First-principles data

Within MACE-MPA-0 (machine-learned potential), the U-Ir-In compound U2Ir2In in P4/mbm is found to have a mean atomic volume of 21 Å3/atom.
Within r2SCAN meta-GGA, cadmium scandium bismuth oxide (Cd2ScBiO6) in R3 is found to have a mean atomic volume of 13 Å3/atom.
Within r2SCAN meta-GGA, O8SSeTe2 in Cm ([010] axis strained uniaxially by +1%) is found to have a mean atomic volume of 15 Å3/atom.
In the lab, NaAuSe2 (P21/c) shows a volume of 23.74 Å³/atom (diffraction). Within MACE-MPA-0 (machine-learned potential), NaAuSe2 in C2/m is found to have a mean atomic volume of 28 Å3/atom.